[r²SCAN+SOC] Pt2Pd3 (I4/mmm), neutral Pd vacancy (next to 4 Pd and 8 Pt), 25-atom cell, Pd-rich (remark: doubtful: it includes the strain energy of another functional's geometry): energy of formation = 1.11 eV
[PET-OMat-S (machine-learned potential)] In₂GaP₂As (Cm), neutral As-on-In antisite defect (next to 1 As and 3 P), supercell size: 36 atoms, reference: pure elements: energy of formation = 1.64 eV
[GW (G₀W₀@r²SCAN)] Cs₂SnCl₄Br₂ (I4/mmm), neutral Cl self-interstitial, 36-site supercell: calculated widest band gap in the vicinity of the Fermi level = 2.930 eV, calculated E_gap (HOMO-LUMO) = 2.930 eV
[LDA] ScBiSe (P4/nmm), (110) surface, 8.1 Å film: near-Fermi-level density of states (DOS, window half-width ≈ 0.2 eV) = 0.696 states/eV per atom
[r2SCAN] gallium antimonide (P4₂/mnm): average volume per atom = 30.5 Å³/atom
[r²SCAN+SOC] Ba₂Se₃ (P1̄), (010) facet, 19.6 Å thin film: ionisation energy = 3.58 eV
[LDA] Hf₂WCr₃ (R3̄m), substitutional Zr on the Hf site, 25% Zr-doped: near-Fermi-level density of states (DOS, window half-width ≈ 0.4 eV) = 0.675 states/eV per atom
[LDA] MgAg₂Zn (P4/mmm): average volume per atom = 15.7 Å³/atom; vs observed: MgAg2Zn (Fm-3m): volume 16.78 Å³/atom (diffraction)